DFT results

Task: estimate the MN15-L result for Mo2CrPdN (P4/mmm) (remark: doubtful).
Answer: total magnetic moment per atom 0.2 Bohr magnetons per atom

Q: What does DFT (PBEsol) give for SiO2 (silica) (Ia-3d) (biaxial ε∥ = -1.5%, (111) plane) (remark: without LO-TO splitting)?
A: The ω_max(Γ) is 1206 cm-1.
As measured, unstrained SiO2 (rutile (stishovite), P42/mnm) has a highest zone-centre phonon of 967 cm⁻¹ (Raman scattering).

Q: What does DFT (PBEsol) give for MgTiHgGa (Pmmm)?
A: The K0 is 93 GPa.

Q: What does DFT (r2SCAN) give for Ta5Ir4Pd (P4/mmm)?
A: The density of states within about 0.2 eV of the Fermi energy is 0.696 states/eV per atom.

Q: What does DFT-LDA give for MgMnSe2 (P-4m2) (at 1.5 GPa)?
A: The calculated E_gap is 0.5 eV.

Q: What does HSE06+D3 give for C8H12N4 (P-1) (remark: doubtful)?
A: The mh* (harmonic average over directions) is 8.335 m₀.

Q: What does HSE06+D3 give for CO2 (Pa-3) (at 1.5 GPa)?
A: The calculated E_gap is 8.7 eV.

Q: What does N12 give for IrAu5 (C2/m)?
A: The volume per atom is 17 Å3/atom.

Task: estimate the hybrid DFT (HSE06) result for Fe2WCSn (P4/mmm) (+2% biaxial strain in (001), no Poisson relaxation).
Answer: calculated E_gap 0.0 eV

Task: estimate the hybrid DFT (HSE06) result for LaIr2Ga2 (P4/nmm).
Answer: K0 145 GPa

Q: What does EV93 give for V3B4 (Immm)?
A: The density of states within about 0.2 eV of the Fermi energy is 0.409 states/eV per atom.

Task: estimate the N12-SX result for BaCaGeS4 (P21/m) (uniaxial [100] strain of -3%).
Answer: calculated direct band gap 3.835 eV

Q: What does DFT (PBEsol) give for Sc3Pt2Ga (Immm) (biaxial ε∥ = +1%, (010) plane)?
A: The density of states within about 0.2 eV of the Fermi energy is 0.543 states/eV per atom, the strain energy is 1.477 meV per atom and the average in-plane stress (tensile positive) is 1.419 GPa.

Task: estimate the rVV10 result for C16H28CuN2O2 (C2/c) (biaxial ε∥ = -2.25%, (100) plane).
Answer: max. atomic spin moment ms 0.540 μB, strain energy 0.271 meV per atom and average in-plane stress (tensile positive) -0.359 GPa

Q: What does DFT (r2SCAN) give for MgZn5O6 (C222) (+1.6% biaxial strain in the (010) plane)?
A: The average electron effective mass is 0.22 m₀.

Q: What does BEEF-vdW give for Rb2UF6 (rubidium hexafluorouranate(IV)) (P-62m)?
A: The total magnetic moment per atom is 0.2 Bohr magnetons per atom.

Task: estimate the DFT (PBEsol) result for Ba6IrO (P-31m).
Answer: enthalpy of formation -0.7 eV/atom

Q: What does MACE-MPA-0 (machine-learned potential) give for PbZnSe2 (Pmc21) (remark: doubtful: the cell is unstable against strain in DFT)?
A: The Hill-averaged shear modulus GH is 6.02 GPa, the Hill Young's modulus EH is 16.52 GPa, the isotropic Poisson ratio (VRH) is 0.371, the polycrystalline longitudinal elastic wave velocity vl is 2.260 km s⁻¹, the speed of sound (shear waves, polycrystal) is 1.022 km s⁻¹ and the θD from the mean sound velocity is 109.2 K.

Q: What does vdW-DF2 give for Cu3Sn2Sb (P4/mmm) (remark: doubtful)?
A: The density of states within about 0.2 eV of the Fermi energy is 0.391 states/eV per atom.

Task: estimate the DFT (PBEsol) result for Al3BNP3 (Cm) (+2% biaxial strain in the (010) plane, other dimensions held).
Answer: calculated E_gap 0.0 eV

Task: estimate the BEEF-vdW result for LaAl2Si2 (P-3m1).
Answer: enthalpy of formation -0.4 eV/atom

Task: estimate the DFT-LDA result for InSiTe3 (P-31m).
Answer: calculated E_gap 0.4 eV

Q: What does vdW-DF-cx give for CrIr2Sn (Fm-3m)?
A: The density of states within about 0.2 eV of the Fermi energy is 0.715 states/eV per atom, the average band velocity magnitude at EF is 2.265 10⁵ m/s, the spin polarization P close to the Fermi level is 76.78 % and the max. atomic spin moment ms is 2.912 μB.

Q: What does r2SCAN+D3(BJ) give for C2H6N10S2 (P-1) (remark: doubtful: two programs disagree under rVV10)?
A: The average electron effective mass is 2.83 m₀.

Task: estimate the DFT (PBEsol) result for ordered ZnS0.25Te0.75 (P3m1).
Answer: second-order elastic constant C33 109.1 GPa, second-order elastic constant C44 20.22 GPa, isotropic Poisson ratio (VRH) 0.308, polycrystalline longitudinal elastic wave velocity vl 4.005 km s⁻¹, speed of sound (shear waves, polycrystal) 2.108 km s⁻¹ and θD from the mean sound velocity 237.8 K

Q: What does WC give for ZnInAsSe (R3m)?
A: The second-order elastic constant C44 is 22.78 GPa, the isotropic Poisson ratio (VRH) is 0.306, the polycrystalline longitudinal elastic wave velocity vl is 4.135 km s⁻¹, the speed of sound (shear waves, polycrystal) is 2.184 km s⁻¹ and the θD from the mean sound velocity is 247.3 K.

Q: What does hybrid DFT (HSE06) give for K4ThSe4 (C2/m)?
A: The density is 3.473 g/cm³, the ⟨dNN⟩ is 3.050 angstrom, the lattice parameter along the a axis is 15.66 angstrom, the b is 4.516 angstrom, the c-axis length is 11.17 angstrom and the β angle of the conventional unit cell is 121.5 deg.

Q: What does hybrid DFT (HSE06) give for AgTlSiSe4 (I-4) (remark: doubtful)?
A: The mh* (harmonic average over directions) is 0.453 m₀.

Task: estimate the vdW-DF-cx result for ZnOsPd6 (P4/mmm).
Answer: density of states within about 0.2 eV of the Fermi energy 0.990 states/eV per atom

Q: What does DFT (PBEsol) give for NbZr3Se5Te3 (P3m1) (on the lattice of NbMo3Se5Te3)?
A: The density of states within about 0.4 eV of the Fermi energy is 0.746 states/eV per atom.

Q: What does HSE03 give for Li5HCl4 (I4/mmm) (-1% uniaxial strain along [110])?
A: The calculated E_gap is 5.6 eV.

Task: estimate the hybrid DFT (HSE06) result for UAuSb2 (P4/nmm) (biaxial ε∥ = +2%, (001) plane).
Answer: calculated E_gap 0.0 eV